Task: estimate the a fit to the RPA's screening (on r2SCAN's bands) result for CuBe2BS4 [I-4].
Answer: reciprocal screening length 1.36 Å⁻¹

Q: What does revTPSS give for Ca6Pb2ON [Fm-3m]?
A: The density ρ is 4.91 g/cm³ and the density of states at the Fermi level is 0.52 per eV per atom.

Q: What does PBEsol give for Ca4La3Mg5Ag6Au5Te7 [P4mm]?
A: The computed E_gap is 0.00 eV.

Q: What does r2SCAN give for NdN [P63mc]?
A: The optical dielectric constant is 6.82, the frequency of the lowest-lying optic mode at the zone centre is 129 1/cm, the ω_max(Γ) with LO–TO splitting is 564 1/cm and the mean wavenumber of the polar vibrational modes is 297 1/cm.

Q: What does HSE06 give for Pb4Zr3TiO12 [R3m]?
A: The computed Eg (with SOC) is 3.80 eV and the density ρ is 7.93 g/cm³.

Q: What does r2SCAN give for YInTeSe [R3m]?
A: The density ρ is 5.42 g/cm³, the formation energy ΔEcp relative to the most competing phases is 65 meV atom⁻¹ and the atomisation energy per atom is 4.16 eV/atom.

Task: estimate the r2SCANh result for 2H-SiC.
Answer: V/N 10.3 Å³ per atom
Experimentally, it has a volume of 10.34 Å³/atom (diffraction).

Q: What does r2SCAN+rVV10 give for the Sn4O3S (01-12) surface [R3]?
A: The surface energy per unit area is 0.40 J m⁻².

Task: estimate the DD-r2SCANH result for half-Heusler LiMgP.
Answer: computed E_gap 2.63 eV
In experiments on it, the band gap is 2.3 eV (cubic MgAgAs type (C1b, half-Heusler), powder, 300 K, UV-Vis diffuse reflectance).

Q: What does r2SCAN give for RuOs2GaAlSi3 [P-1]?
A: The shear modulus is 121 GPa and the E is 306 GPa.

Task: estimate the r2SCAN result for Y2Ir3Ge5 [Ibam].
Answer: shear modulus 57 GPa and E 152 GPa

Task: estimate the r2SCAN, from the optical spectrum result for half-Heusler MgCuSn.
Answer: free-carrier plasma energy 7.10 eV